- Y5PdIn4 (space group P4/mmm), (110) face, 5.0 Å slab: r2SCAN vacuum work function 3.24 eV
- K2HSBr (space group P2_1/m), (010) face, 12.0 Å slab: HSE12s conduction band minimum below the vacuum level 1.52 eV
- LaScC (space group Pmmn), (010) face, 18.3 Å slab: vdW-DF3-opt1 electronic density of states near the Fermi level (within about 0.2 eV) 1.032 states/eV per atom
- PdAl2 (space group Fm-3m), (110) surface, 6.2 Å film: r2SCAN surface energy σ 1.43 J/m²
- VSn2 (space group P6422): PBEsol volume per atom 19.1 A^3/atom; vs expt.: VSn2 (Fddd): volume = 20.24 Å³/atom (diffraction)
- CaY2O4 (space group Cmcm): DD-r2SCANH theoretical largest energy gap near the Fermi level 5.971 eV, theoretical occupied-unoccupied gap 5.971 eV
- Pd5CuGa6 (space group Cmmm), (010) face, 19.5 Å slab: HISS (remark: doubtful: it includes the strain energy of another functional's geometry) surface energy σ 0.96 J/m²
- ordered In0.6Al0.4P (space group C2/m): r2SCAN incompressibility 92 GPa
- Ti2Ag3 (space group P4/nmm): SevenNet-0 (machine-learned potential) volume per atom 17.6 A^3/atom
- ordered In0.4Ga0.6Sb (space group I-4m2), neutral Ga vacancy (site 2 of 2), 30-atom cell, chemical potentials of the pure elements: r2SCAN+D3(BJ)-ATM+SOC (remark: doubtful: it includes the strain energy of another functional's geometry) formation energy 2.67 eV
- MgAl2Se3S (space group Cm): TM E_f -1.01 eV/atom
- Ag3Pd2Sn (space group C2): rev-vdW-DF2 electronic density of states near the Fermi level (within about 0.4 eV) 0.380 states/eV per atom, mixing energy relative to Pd5Sn and Ag5Sn in the R32 structure -6.715 meV atom⁻¹
- Ge3NO4F3 (space group R3): rev-vdW-DF2 volume per atom 16.6 A^3/atom
- gamma2-Mn5Al8 (space group R3m), substitutional Co impurity at the Mn site (next to 6 Al and 6 Mn), sublattice concentration 1/10: r2SCAN+rVV10 (remark: doubtful: it includes the strain energy of another functional's geometry) substitutional energy -0.20 eV
- stannous oxide (SnO) (space group Pca2_1), nanosheet, 2-layer: HISS theoretical E_g^dir 3.244 eV, m_h* (harmonic average over directions) 1.910 m_e; vs expt.: bulk SnO (P4/nmm): smallest direct gap = 2.27 eV
- TaNbO5 (space group P2/m): r2SCAN theoretical largest energy gap near the Fermi level 2.261 eV, theoretical occupied-unoccupied gap 2.261 eV
- MnPdO4 (space group P2_1/c), neutral antisite Mn on the Pd sublattice, 36-site supercell: r2SCAN+rVV10 theoretical largest energy gap near the Fermi level 0.318 eV, theoretical occupied-unoccupied gap 0.318 eV
- Mg5Y6Bi (space group Immm), neutral Mg vacancy (site 2 of 3), 24-atom cell: HSE03 electronic density of states near the Fermi level (within about 0.4 eV) 0.818 states/eV per atom
- MgZrRhAl (space group F-43m), Hg substituting for Al, 1 in 8: r2SCAN a-axis lattice constant 6.451 Å, ⟨d⟩ from the doped site to its 8 NNs 2.848 Å, atomic volume change ΔΩ/Ω_0 0.997 %
- Ti3Nb2Al2C3 (space group R-3m): rMS-RPBEl electronic density of states near the Fermi level (within about 0.4 eV) 0.342 states/eV per atom
- Mn5Fe2 (space group C2/c): PET-OMat-S (machine-learned potential) E_f -0.02 eV/atom
- BaMnP2S8 (space group P-3), (10-10) face, 10.0 Å slab: PBEsol+DMFT largest local d moment surviving at long times in the paramagnet 3.721 μ_B, largest unscreened (instantaneous) d-shell local moment 3.888 μ_B
- ordered SrPbSTe0.75Se0.25 (space group R3m): MACE-MPA-0 (machine-learned potential) E_f -1.22 eV/atom
- MgScPt (space group P31m), In substituting for Mg, 1 in 9: r2SCAN+SOC electronic density of states near the Fermi level (within about 0.4 eV) 0.670 states/eV per atom